First-principles data

Ba₃(BO₃)As (No. 194) was studied in AMSET without the carriers' screening of phonons (r2SCAN's bands fitted to HSE06's, with spin-orbit coupling), where its AMSET-calculated hole mobility μ_h at 900 K equals 2 cm²/Vs, its maximum p-type power factor at 900 K from AMSET equals 5.0 μW/(cm K²), its Seebeck coefficient calculated with AMSET at 900 K and a hole concentration of 10¹⁹ cm⁻³ equals 512 uV/K, its ZT_max (p-type, T = 900 K, κ_ph assumed) equals 0.40, its hole drift mobility along the second-best axis at T = 900 K from AMSET equals 0.0 cm²/Vs and its hole POP scattering rate at 900 K (undoped crystal) equals 871.3 per ps.

HoCrO3 (Pnma) was studied in HSE (remark: 4f levels left out), where its calculated energy gap equals 4.43 eV. As measured, it has a band gap of 3.26 eV (orthorhombic GdFeO3-type perovskite, powder, 300 K, UV-Vis-NIR absorption).